VReSi4 (P21/m) by r2SCAN => cell volume per atom 13.4 A^3/atom
BiCuO3 (No. 161) by r2SCAN+U => bulk elastic modulus 125 GPa
NaTl3Cr2V2Cl12 (No. 1) by HSE06 => calculated SOC-corrected band gap 3.11 eV
LaCuO3 (R-3c) by r2SCAN => calculated minimum direct energy gap 0.90 eV
Hf2TaMoC4 (No. 166) by r2SCAN => formation enthalpy -0.73 eV atom⁻¹
Ti2ZnN (No. 194) by r2SCAN => cell volume per atom 13.0 A^3/atom
SnTe (tin telluride) (No. 198) by r2SCAN+rVV10 => bulk elastic modulus 23 GPa; vs expt.: SnTe (cubic, Fm-3m): bulk modulus 45.7 GPa (single crystal, 80 K, from single-crystal elastic constants)
LiZr4Zn7 (No. 10) by r2SCAN => modulus of rigidity 63 GPa, E-modulus 157 GPa
SiO2 (silica) (No. 12) by HSE06 => calculated minimum direct energy gap 7.52 eV; vs expt.: SiO2 (P42/mnm): optical gap 8.75 eV (single crystal, 290 K, optical absorption threshold)
KAl6O2N5 (No. 115) by HSE06 => calculated minimum direct energy gap 4.95 eV
AcNi2B2C (No. 139) by r2SCAN => bulk elastic modulus 161 GPa
Ac2MgGeO6 (No. 12), (31-2) facet by r2SCAN => surface energy 1.50 J m-2
Zr4MoGe3 (I4/mcm), (101) surface by LDA => surface energy 2.16 J m-2
PtGaSi (No. 166) by r2SCAN => crystal density 9.75 g/cm^3, decomposition energy ΔE_d (compound minus competing phases) 26 meV per atom, cohesive energy of the solid 4.94 eV atom⁻¹, DOS(E_F) 0.30 per eV per atom
Tl2MgSiO4 (Pc) by r2SCAN => calculated minimum direct energy gap 3.10 eV
Sc2ReB3 (No. 63) by r2SCAN => modulus of rigidity 140 GPa, E-modulus 333 GPa
K4LiFeSi2O8 (No. 29) by r2SCAN => modulus of rigidity 31 GPa, E-modulus 79 GPa
Cs3K(TeO3)2 (No. 2) by r2SCAN+rVV10 (remark: or more) => largest principal effective mass of holes 50 mₑ
BaAg7FeV7F48 (No. 8) by r2SCAN (remark: the magnetic order is undecided) => magnetic moment 0.06 Bohr magnetons per atom
WPt2 (No. 71) by r2SCAN => formation enthalpy -0.35 eV atom⁻¹
Pt8Pb (No. 166), (0001) facet by r2SCAN => workfunction 4.47 eV
Ta7IrGa2 (No. 10) by r2SCAN => bulk elastic modulus 214 GPa
Y3Ru2In (No. 63), (100) facet by r2SCAN+rVV10 => workfunction 3.56 eV
Ta28O33 (No. 123) by r2SCAN, for its lowest face => surface formation energy per unit area 0.26 J m-2, electron work function 3.51 eV
Y2Zr2N3 (No. 166) by r2SCAN => calculated energy gap 0.00 eV
Y7ThN8 (No. 123) by r2SCAN => crystal density 6.67 g/cm^3, decomposition energy ΔE_d (compound minus competing phases) 3 meV per atom, cohesive energy of the solid 6.51 eV atom⁻¹, DOS(E_F) 0.12 per eV per atom
AgMgBeAlTe4 (No. 7) by HSE06 => calculated minimum direct energy gap 2.77 eV
TlCu3Al4O12 (No. 204) by HSE06 => calculated minimum direct energy gap 2.90 eV
Bi2ThO4Te (No. 123), (001) facet by r2SCAN+rVV10 => VBM depth below vacuum 4.91 eV
InSbO2F4 (No. 13) by r2SCAN+rVV10 => crystal density 5.56 g/cm^3, decomposition energy ΔE_d (compound minus competing phases) 21 meV per atom, cohesive energy of the solid 4.13 eV atom⁻¹
Ni2AlO4 (No. 227) by r2SCAN (remark: the magnetic order is undecided) => magnetic moment 0.43 Bohr magnetons per atom
Zn19Hf3Zr16NbN40 (No. 8) by r2SCAN => bulk elastic modulus 184 GPa